| crystal | symmetry | case | functional | remark | V/N [Å³ per atom] | measured |
|---|---|---|---|---|---|---|
| Hf2TiVO8 | C2/m | - | PBEsol | - | 11.2 | - |
| La6TiNbBi10 | P-31m | - | r²SCAN | - | 30.0 | - |
| LiOH | R3m | - | BLYP | - | 8.1 | LiOH (P4/nmm): volume 9.08 Å³/atom (diffraction) |
| Bi2O2Se | I4/mmm | - | PBEsol | - | 18.2 | volume 18.49 Å³/atom (diffraction) |
| Y3Si5N9O | Pbcm | - | SevenNet-0 (machine-learned potential) | - | 12.2 | volume 11.82 Å³/atom (150 K, diffraction) |
| C | C2/m | uniaxial [100] strain of +1% | MEAM (force field) | doubtful: it relaxed to a cell whose proportions differ from the given one's by over 8% | 6.0 | unstrained C (Fd-3m): volume 5.67 Å³/atom (293 K, diffraction) |
| Mg2SnSiAs4 | I-4 | - | PET-MAD-S 1.6 (machine-learned potential) | - | 25.6 | - |
| Cr4Al11 | P-1 | +1.2% uniaxial strain along [100] | PBEsol | - | 14.5 | - |
| W2SeTe3 | Pm | (001)-plane biaxial strain: +2.25% | rev-vdW-DF2 | - | 25.6 | - |
| BaLaFeTaO6 | Cm | - | r²SCAN | - | 13.3 | - |
| GaAlPAs | Cm | - | r²SCAN | - | 21.5 | - |
| Zr2MnRh | P4/mmm | ordered, space group P4/mmm, 33% unlike pairs | PBEsol | - | 16.3 | - |
| Al2NP | Pmma | - | PET-MAD-S 1.6+D3(BJ) (machine-learned potential) | doubtful: the cells may differ in a second way, such as a distortion that only some of them made, so their differences needn't come from the stated change | 14.1 | - |
| AgAlFBr3 | P1 | - | r²SCAN | - | 28.8 | - |
| CrNb9 | P4/mmm | - | r²SCAN | - | 17.3 | - |
| Mg2CdZnO4 | Pm | uniaxial [100] strain of +0.8% | PBEsol+D3 | - | 12.9 | - |